Na2TeO4 (P21/c): calculated and measured properties

Volume. Experiment gives 13.20 Å³/atom (diffraction). Calculations give 12.96 Å³/atom with r2SCAN+rVV10 and 13.16 Å³/atom with r2SCAN meta-GGA.